At the PBEsol level, Fe2GaN (space group P21) shows a volume per atom of 10.4 Å³/atom. According to PBEsol, hexagonal Na3Sb has a volume per atom of 28.7 Å³/atom. Experiment gives it a volume of 29.48 Å³/atom (diffraction). According to PBEsol, VFe2Co (space group P4/mmm) (remark: doubtful) has a volume per atom of 11.1 Å³/atom. At the r2SCAN level, TiCo4Al (space group F-43m) shows a volume per atom of 11.6 Å³/atom. At the optB88-vdW level, β-H2CoO2 (biaxially strained by +1.6% in the (0001) plane) shows a volume per atom of 7.9 Å³/atom. At the PBEsol level, rock-salt VN (space group Fm-3m) shows a volume per atom of 8.5 Å³/atom. Measurements on it find a volume of 8.82 Å³/atom (293 K, diffraction). According to PBEsol, ordered Cd0.5Zn0.5Se (space group Cm) has a volume per atom of 25.2 Å³/atom. According to PET-OMat-S (machine-learned potential), Mg2SSe (space group P-4m2) has a volume per atom of 25.0 Å³/atom. According to rev-vdW-DF2, MgInNH2 (space group P-6m2) has a volume per atom of 18.9 Å³/atom. According to PBE, ScCuO2 (space group P3m1) has a volume per atom of 12.0 Å³/atom. Experiment gives ScCuO2 (P63/mmc) a volume of 12.79 Å³/atom (300 K, diffraction). At the r2SCAN level, MgAl2CGe (space group P3m1) (-1.2% uniaxial strain along [0001]) shows a volume per atom of 15.2 Å³/atom. According to PBEsol, Sn2C3Si3 (space group P3m1) has a volume per atom of 17.0 Å³/atom. At the rev-vdW-DF2 level, SnCdSSe (space group Pm) (+1.5% biaxial strain in the (001) plane) shows a volume per atom of 24.8 Å³/atom. At the PBEsol level, BaSrHfTiO6 (space group F-43m) (biaxially strained by -0.75% in the (001) plane) shows a volume per atom of 12.9 Å³/atom. At the MACE-MPA-0 (machine-learned potential) level, KScPb2S6 (space group Amm2) shows a volume per atom of 33.7 Å³/atom. According to WC, FeNi (space group R-3m) has a volume per atom of 10.8 Å³/atom. Measurements on FeNi (P4/mmm) find a volume of 11.49 Å³/atom (diffraction).